Simulation summary

With HSE06, we obtain for Zn₂Fe(PO₄)₂ (space group P-1) a calculated energy gap of 3.62 eV. With r²SCAN+rVV10, we obtain for C₂₄H₂₈LiN₈S₄Sm (space group I-4) an atomic volume of 10.8 A^3/atom. Calculations on ordered Cs₀.₅K₁.₅InCl₃ (space group C2/m) with HSE06 yield a calculated E_g (direct) of 4.28 eV and a calculated band-gap energy (incl. SOC) of 4.23 eV. Calculations on C2H8N4O6Zn (space group P-1) with r²SCAN+rVV10 yield an atomic volume of 9.1 A^3/atom. Experimentally, C2H8N4O6Zn (P-1) has a volume of 9.72 Å³/atom (293 K, diffraction). Calculations on Y₄U₂O₁₁ (space group C2) with r²SCAN+U yield a μ_0M_s of 0.10 T. With r2SCAN, we obtain for Eu₂InSbO₇ (space group Imma) a net spin moment of 1.09 Bohr magnetons per atom. With r²SCAN+U, we obtain for Na₃Sc₃VO₈ (space group R-3m) an in-plane (ab) hole effective mass of 9.7 m_0. Calculations on LaPt₅Sb (space group R-3) with r2SCAN yield a minimum Pt–Sb interatomic distance of 2.54 Å, a smallest platinum–platinum separation d_min of 2.73 Å and a minimum La–Pt interatomic distance of 3.12 Å. Calculations on Y₅Sn₃S (space group P6₃/mcm) with r2SCAN yield an elastic shear modulus of 53.3 GPa, a modulus of elasticity of 129 GPa, a Poisson ratio (ν) of 0.21, a density ρ of 5.86 g cm⁻³, a bulk modulus B of 72.2 GPa and a universal anisotropy index (5G_V/G_R + K_V/K_R − 6) of 0.12. With r²SCAN+rVV10, we obtain for Cs3Pu3SbSe8 (space group R-3m) a mean energy of the filled antimony 5s states measured from the Fermi level of -8.03 eV, an electron occupation of the 5p subshell per antimony atom of 2.3, an electron occupation of the 4p subshell per selenium atom of 4.6 and a mean energy of the filled selenium 4p states measured from the Fermi level of -2.40 eV. With r2SCAN, we obtain for PuP₅ (space group P2₁/m) an E_above_hull of 5 meV/atom, an atomization energy per atom of 3.92 eV per atom, a density ρ of 5.67 g cm⁻³ and a DFT+SOC formation energy of -0.536 eV per atom. With r²SCAN + SOC, we obtain for Nb2Pd3Se8 (space group Pbam) a SOC-induced valence-band spin splitting of 0.00 meV, a valence-band spin-splitting constant of 0.00 eV Å, a conduction-band spin splitting Δ_c of 0.00 meV and a conduction-band spin-splitting coefficient α of 0.00 eV Å. Calculations on Li₂PdF₆ (space group P4₂/mnm) with HSE06 yield a calculated E_g (direct) of 4.28 eV and a calculated band-gap energy (incl. SOC) of 4.27 eV. Calculations on CaLa₂Al₉ (space group R-3m) with r2SCAN yield a ΔH_f of -0.35 eV per atom. Calculations on Cs3(NH3)4F3 (space group I-43d) with r²SCAN shifted to the HSE06 gap yield a refractive index n (λ → ∞) of 1.53, a high-frequency dielectric constant ε_∞ of 2.34, a refractive index at 589 nm of 1.54, an Abbe coefficient of 68, a direct optical absorption onset E_onset at 1 μm⁻¹ of 6.77 eV and a calculated absorption edge offset above E_g of 0.09 eV. With r2SCAN, we obtain for AuGeP2 (space group I-42d) a DOS at the Fermi level of 0.49 per eV per atom.